Crystal & Symmetry & Case & expt. & Theory & Remark & Result \\
\hline
BiCaAsO6 & P312 & - & - & PBEsol & - & hole mass (harmonic mean over directions) 3.756 m_e \\
TiCaF5 & C2/c & - & - & vdW-DF2 & - & largest spin moment on one atom 0.906 μB \\
YSc2Pd3 & P4/mmm & +0.8% biaxial strain in the (001) plane & - & r2SCAN & - & lattice constant a 3.370 Å; lattice constant c 10.16 Å; density 7.167 g/cm³; mean distance to the nearest neighbour 2.878 Å; shortest distance from Pd to its first shell of neighbours 2.830 Å; longest distance from Pd to its first shell of neighbours 3.370 Å \\
CuNi2Se6 & C2/m & -1% uniaxial strain along [010] & - & HSE12 & - & calculated band gap 0.0 eV \\
ZnNi6Hf & P-6m2 & - & - & r2SCAN & - & energy of formation -0.2 eV per atom \\
Sc5Sb3S & P63/mcm & - & - & PET-OMAD-S (machine-learned potential) & - & bulk modulus 80 GPa \\
WTiO5 & Amm2 & -3% biaxial strain in the (010) plane, other dimensions held & - & r2SCAN & - & mean distance to the nearest neighbour 1.855 Å; shortest distance from Ti to its first shell of neighbours 1.831 Å; longest distance from Ti to its first shell of neighbours 1.973 Å \\
La3B2C2N2 & C2/m & - & - & r2SCAN & - & volume 16 Å³ per atom \\
1T-Sc2CCl2 & P-3m1 & - & - & rVV10 & - & mean electron mass 0.56 electron masses \\
Ni (nickel) & - & - & saturation moment per atom 0.6 μB (fcc) & LDA (VWN) & - & net moment 0.6 μB per atom \\
Ta2Mo2S7Te & P3m1 & +1% uniaxial strain along [1-100] & - & HSE06+D3(BJ) & - & calculated band gap 0.0 eV \\
Ta3WTi2C6 & P-3m1 & +0.5% uniaxial strain along [11-20] & - & r2SCAN & - & mean transverse strain -0.117 % \\
Pb2Sn2S3Te & Cm & - & - & r2SCAN & - & onset of strong absorption (10 per μm) 1.395 eV; reflectance at 589 nm 50.27 %; refractive index at 589 nm 5.085; extinction coefficient at 589 nm 1.968; refractive index at 193 nm 1.069; extinction coefficient at 193 nm 1.793 \\
SnCdSTe & I-4m2 & - & - & HSE06 & doubtful: it includes the strain energy of another functional's geometry & energy of formation -0.3 eV per atom \\
ZrRb2ClBr5 & I4mm & - & - & SCAN+rVV10 & - & calculated smallest direct gap 3.028 eV \\
AlKTe2 & P42/m & -1.5% biaxial strain in the (001) plane & - & mBJ & - & hole mass (harmonic mean over directions) 1.099 m_e \\
C18H10Cl2 & P-1 & - & - & TASK & - & hole mass (harmonic mean over directions) 3.955 m_e \\
C22H14 (pentacene) & P-1 & - & optical gap 1.84 eV (single crystal, 20 K, transmission EELS) & HSE06+D3 & - & calculated smallest direct gap 1.273 eV \\
alpha-niobium(IV) oxide & I41/a & - & electron mass 13 m_e & r2SCAN+D3(BJ) & - & mean electron mass 4.98 electron masses \\
HgCdBe6Se8 & F-43m & on the lattice of Be6CdHgS8 & - & HSE06 & - & calculated band gap 3.0 eV \\
Mg2TiO4 & P4122 & - & - & PBEsol & - & volume 11 Å³ per atom \\
NiMgN & P4/mmm & - & - & WC & doubtful: the average over energy may be far from the value at the Fermi level itself, and can even change the other way & density of states within about 0.2 eV of the Fermi level 0.650 states/eV per atom \\
Rh2MnTa & P4/mmm & - & - & PBEsol & - & transverse speed of sound in a polycrystal 2.547 km/s; elastic Debye temperature 350.1 K \\
MoHfSe3Te & Pm & - & - & r2SCAN+rVV10 & - & net moment 0.3 μB per atom \\